Calculated properties

In the lab, MgZn2O3 (alloy, P63mc) shows a band gap of 3.99 eV (film, optical transmission). At the GW (G0W0@PBE) level, MgZn2O3 (space group P3m1) shows a theoretical VBM–CBM gap of 2.63 eV.

According to PET-OMat-S (machine-learned potential), rhombohedral AgNi$_{2}$IO$_{6}$ (space group R3, #146) (remark: not the ground state) has an atomic volume of 12.0 Å³ per atom.

At the rev-vdW-DF2 level, monoclinic PbS$_{2}$O$_{8}$ (space group C2/m, #12) shows an effective mass of electrons of 1.39 m₀.

At the DFT (PBEsol) level, Yb2NiPdSb2 (space group P-4m2) (remark: doubtful: the cells may be in different spin or electronic states, so their differences needn't come from the stated change) shows a bulk elastic modulus of 86 GPa.

According to DFT (r2SCAN), orthorhombic La$_{3}$TiO$_{4}$Cl$_{5}$ (space group Pnma, #62) (-2% biaxial strain in the (100) plane) has an effective mass of electrons of 2.30 m₀.

At the DFT (PBEsol) level, tetragonal K$_{2}$SnCl$_{4}$I$_{2}$ (space group I4/mmm, #139) shows an E$_{f}$ of -1.33 eV atom⁻¹.

At the hybrid DFT (HSE06) level, orthorhombic Mg$_{2}$Cd$_{2}$S$_{3}$Se (space group Cmm2, #35) shows an atomic volume of 24.9 Å³ per atom.

At the PET-OMAD-S (machine-learned potential) level, cubic Cs$_{2}$NbI$_{6}$ (space group Fm$\bar{3}$m, #225) shows a minimum optical phonon frequency ω$_{min}$ at the Γ point (imaginary modes negative) of 24.88 1/cm.

At the RS-DDH level, Li2Ba7Sn2P12O40 (space group P-1) shows a theoretical smallest direct gap of 6.788 eV.

At the PBEsol+DMFT level, monoclinic TaMo$_{3}$Se$_{6}$Te$_{2}$ (space group Cm, #8) (-2% uniaxial strain along [100]) shows a theoretical VBM–CBM gap of 0.00 eV.

According to DFT (PBEsol), tetragonal ZrPd$_{5}$In (space group P4/mmm, #123) has a minimum optical phonon frequency ω$_{min}$ at the Γ point (imaginary modes negative) of 105.7 1/cm.

At the hybrid DFT (HSE06) level, gamma-titanium aluminide (space group P4/mmm, #123) shows an atomic volume of 16.0 Å³ per atom.

At the SCAN level, trigonal CsKTeSe (space group P3m1, #156) (+2.4% uniaxial strain along [11-20]) shows an effective mass of electrons of 0.36 m₀.

At the DFT (r2SCAN) level, CuAlSiTe4 (space group I-4) (-3% biaxial strain in the (001) plane, other dimensions held) shows a strain energy of 13.70 meV/atom and a ⟨σ$_{∥}$⟩ (tension positive) of -2.586 GPa.

At the v2-sregTM level, ScAg2O4 (space group I41/a) (remark: doubtful: a missing or small moment may come from starting with too little spin, or none) shows a DOS near E$_{F}$ (about ±0.4 eV) of 0.510 states/eV per atom.

According to DFT (r2SCAN), orthorhombic AgCNSe (space group Pnnm, #58) has a theoretical smallest direct gap of 2.318 eV.